{"formula": "NiAs-type chromium antimonide (11-20)", "case": "film thickness 5.9 Å", "xc": "DFT-LDA", "remark": "doubtful: it includes the strain energy of another functional's geometry", "surface energy σ [J m⁻²]": 1.45}
{"formula": "In4Ga4As3P5", "sg": "Amm2", "xc": "r²SCAN", "mean P–neighbor distance (4 nearest neighbors) [angstrom]": 2.485}
{"formula": "Ni3Al4", "sg": "C2/m", "xc": "GGA-PBEsol", "cell parameter a [angstrom]": 11.32, "lattice parameter b [angstrom]": 3.843, "length of lattice vector c [angstrom]": 4.742, "volumetric mass density [g/cm^3]": 4.803, "mean NN distance [angstrom]": 2.392, "conventional unit-cell parameter β [°]": 107.8}
{"formula": "TiNbC2", "sg": "P4/mmm", "case": "neutral point defect V_Nb, 32-atom supercell, referenced to the pure elements", "xc": "MACE-MPA-0 (machine-learned potential)", "formation enthalpy [eV]": 6.13}
{"formula": "SrAg2 (110)", "sg": "Imma", "case": "film thickness 10.3 Å", "xc": "GGA-PBE", "density of states within about 0.2 eV of the Fermi energy [states/eV per atom]": 0.463}
{"formula": "ilmenite-type magnesium metasilicate (0001)", "case": "film thickness 4.6 Å", "xc": "GGA-PBEsol", "EA [eV]": 1.19}
{"formula": "CoNiSi4", "sg": "C2/m", "case": "neutral point defect Si_Co, 36-atom host supercell", "xc": "r²SCAN", "density of states within about 0.4 eV of the Fermi energy [states/eV per atom]": 0.253}
{"formula": "CoNi2Al3 (110)", "sg": "P4/mmm", "case": "film thickness 8.0 Å", "xc": "GGA-PBEsol", "mean NN distance [angstrom]": 2.424, "vertical distance between the film's topmost and bottommost nuclei [angstrom]": 6.194, "closest atom–atom distance [angstrom]": 2.380}
{"formula": "magnesium telluride (MgTe)", "sg": "Fm-3m", "case": "neutral point defect V_Mg, 54-atom supercell, Te-rich conditions", "xc": "GGA-PBE", "formation enthalpy [eV]": 0.95}
{"formula": "ilmenite-type magnesium metastannate", "sg": "R-3", "case": "neutral point defect V_Mg, 40-atom supercell, referenced to the pure elements", "xc": "GGA-PBEsol", "formation enthalpy [eV]": 9.47}
{"formula": "TiPtNi2Si4", "sg": "Pm", "case": "Co substituting for Ni (site 1 of 2), 1 in 8", "xc": "GGA-PBE", "cell parameter a [angstrom]": 5.424, "lattice parameter b [angstrom]": 3.445, "length of lattice vector c [angstrom]": 6.053, "mean dopant-site bond length (CN = 10) [angstrom]": 2.586, "per-atom volume change ΔV/V0 [%]": -0.189}
{"formula": "TiWRh2", "sg": "P4/mmm", "xc": "r²SCAN", "cell parameter a [angstrom]": 2.803, "length of lattice vector c [angstrom]": 7.489}
{"formula": "PtPdGe2", "sg": "P2_1", "xc": "GGA-PBEsol", "cell parameter a [angstrom]": 5.054, "lattice parameter b [angstrom]": 4.879, "length of lattice vector c [angstrom]": 5.143}
{"formula": "ferroelectric orthorhombic zirconium oxide (100)", "case": "film thickness 7.9 Å", "xc": "GGA-PBEsol", "vertical distance between the film's topmost and bottommost nuclei [angstrom]": 7.144}
{"formula": "Na", "sg": "R-3m", "xc": "PET-MAD-S 1.6 (machine-learned potential)", "cell volume per atom [Å^3/atom]": 37.6, "measured": "Na (Im-3m): volume 37.71 Å³/atom (5 K, diffraction)"}
{"formula": "ordered CsO3Br0.5Cl0.5", "sg": "Cm", "xc": "MACE-MPA-0 (machine-learned potential)", "lowest Γ-point phonon frequency excluding acoustic modes (imaginary reported as negative) [1/cm]": 32.17}